We ran DFT (PBE) on Pb$_{2}$ZnSe$_{3}$ (I4/mmm) (remark: doubtful) and found that its density of states within about 0.2 eV of the Fermi level is 0.036 states/eV per atom.
When CdZnS$_{2}$ (P$\bar{4}$m2) is calculated with HSE06 hybrid DFT, the calculated smallest direct gap is 2.138 eV.
We ran MACE-MPA-0 (machine-learned potential) on BaSnHf$_{2}$O$_{6}$ (P4/mmm) and found that its bulk modulus is 167 GPa.
When B2 LuAu (Pm$\bar{3}$m) is calculated with DFT (PBEsol), the density of states within about 0.2 eV of the Fermi level is 0.479 states/eV per atom, the mean Fermi velocity is 7.128 10⁵ m/s, the shear modulus (Hill average) is 42.22 GPa, the Young's modulus (Hill average) is 112.0 GPa, the elastic constant C11 is 153.8 GPa and the elastic constant C12 is 84.25 GPa.
When ScCu$_{3}$Se$_{3}$ (R$\bar{3}$) (at 5 gigapascals) is calculated with r2SCAN meta-GGA, the volume is 17.4 Å³/atom.
We ran DFT (PBE) on MgC$_{6}$ (P6/mmm) (in the InC$_{6}$ lattice) and found that its density of states within about 0.2 eV of the Fermi level is 0.099 states/eV per atom.
When IrNiSi$_{4}$ (P4/mmm) is calculated with PET-OMat-S (machine-learned potential), the volume is 14.4 Å³/atom.
We ran PET-MAD-S 1.6 (machine-learned potential) on Al$_{2}$AsSb (R3m) and found that its energy of formation is -0.40 eV/atom.
When alpha-silicon nitride (-2.25% equibiaxial strain in (0001)) is calculated with GFN1-xTB (tight binding), the mean electron mass is 1.07 m_e. In experiments on Si3N4 (amorphous), the electron mass is 0.5 m_e (film, approximate value).
When GeSi$_{5}$C$_{6}$ (P3m1) (in the PbSi$_{5}$C$_{6}$ lattice) is calculated with DFT-LDA, the hole mass (harmonic mean over directions) is 0.556 m_e.
When ScBi$_{2}$InO$_{6}$ (R$\bar{3}$) is calculated with DFT (PBEsol), the calculated band gap is 2.65 eV.
We ran r2SCAN meta-GGA on Ni2AsP2O10 (P21/m) and found that its largest spin moment on one atom is 1.830 μB.
We ran HSE06@PBE on H$_{3}$TeCCl$_{3}$ (P2$_{1}$/c) (uniaxially strained by +2% along [010]) and found that its calculated smallest direct gap is 4.103 eV.
We ran rVV10 on Ga$_{2}$Se$_{2}$Te (R$\bar{3}$m) and found that its energy of formation is -0.30 eV/atom.
We ran DFT (PBE) on Ni$_{2}$InSb (Fm$\bar{3}$m) (remark: without LO-TO splitting) and found that its top optical phonon is 144 cm-1.
When AgHgIn$_{6}$ (P$\bar{6}$m2) is calculated with PET-MAD-S 1.6 (machine-learned potential) (remark: doubtful: it relaxed to a cell whose proportions differ from the given one's by over 8%), the energy of formation is 0.05 eV/atom.
We ran r2SCAN meta-GGA on SnSiO4 (Pmma) (on the lattice of GeSiO4) and found that its calculated band gap is 4.43 eV.
When BaNi2As2 (C2/m) is calculated with DFT (PBEsol) (remark: doubtful: it includes the strain energy of another functional's geometry), the energy of formation is -0.67 eV/atom.
When zinc-blende BeSe (F-43m) (+2% uniaxial strain along [110], other dimensions held) is calculated with MS2, the calculated smallest direct gap is 4.951 eV. Measurements on unstrained BeSe (zincblende, F-43m) find a smallest direct gap of 5.5 eV (direct gap at zone centre).
When a nanosheet of MnGaAlS$_{4}$ (in-plane uniaxial ε = +4.5%, ⊥ shortest lattice translation) is calculated with DFT (PBEsol), the net moment is 0.65 μB/atom.
We ran DFT (PBE) on Fe$_{2}$AlB$_{2}$ MAB phase (+0.8% equibiaxial strain in (001)) and found that its density of states within about 0.2 eV of the Fermi level is 0.411 states/eV per atom, its spin polarisation near the Fermi level is -8.76 %, its largest spin moment on one atom is 1.337 μB, its energy relative to the unstrained cell is 1.644 meV/atom and its mean in-plane stress, positive in tension is 3.440 GPa. Experimentally, unstrained Fe2AlB2 (Cmmm) has an ordered moment of 1.3 μB (for Fe, 8 K, neutron powder diffraction).
When Hf$_{3}$Nb$_{3}$Al$_{2}$C$_{4}$ (P3m1) (at 4 gigapascals) is calculated with DFT (PBEsol), the volume is 13.8 Å³/atom.
When indium nitride is calculated with SevenNet-l3i5 (machine-learned potential) (remark: without LO-TO splitting), the top optical phonon is 554 cm-1. As measured, InN (F-43m) has a highest zone-centre phonon of 457 cm⁻¹ (film, Raman scattering).
When CoPd (C2/m) is calculated with r2SCAN meta-GGA, the calculated band gap is 0.00 eV. Experiment gives Pd0.5Co0.5 (alloy) a band gap of 0 eV (metallic, no gap).
When M-yttrium tantalate is calculated with HSE06@PBE, the calculated smallest direct gap is 6.049 eV. As measured, YTaO4 (C2/c) has a band gap of 5.0 eV (transmittance).
When GST124 (R$\bar{3}$m) (-1.2% equibiaxial strain in (0001)) is calculated with DFT (PBEsol), the volume is 28.6 Å³/atom.
When AlVO4 (P63mc) is calculated with DFT (PBEsol), the mean electron mass is 2.86 m_e.
When Fe$_{3}$Ni$_{2}$ (P4/mmm) (+2% equibiaxial strain in (001)) is calculated with PET-OMat-S (machine-learned potential), the energy relative to the unstrained cell is 5.508 meV/atom and the mean in-plane stress, positive in tension is 3.745 GPa.
We ran DFT (PBEsol) on Li$_{2}$NbBiO$_{6}$ (R3) (-3% equibiaxial strain in (0001)) and found that its strain normal to the (0001) plane is 1.302 %.
When Pb2HfRuO6 (I4/m) (+1.2% biaxial strain in the (110) plane) is calculated with DFT (PBEsol), the density of states within about 0.2 eV of the Fermi level is 0.301 states/eV per atom, the spin polarisation near the Fermi level is -88.00 %, the largest spin moment on one atom is 1.354 μB, the energy relative to the unstrained cell is 4.163 meV/atom and the mean in-plane stress, positive in tension is 4.512 GPa.
We ran r2SCAN meta-GGA on L10 NiFe and found that its lowest optical phonon at the zone centre (negative if imaginary) is 209.3 cm⁻¹.
We ran r2SCAN meta-GGA on Li$_{2}$AuSn (F$\bar{4}$3m) (+1.2% equibiaxial strain in (111)) and found that its density of states within about 0.2 eV of the Fermi level is 0.249 states/eV per atom, its mean Fermi velocity is 10.67 10⁵ m/s, its energy relative to the unstrained cell is 2.142 meV/atom and its mean in-plane stress, positive in tension is 1.931 GPa.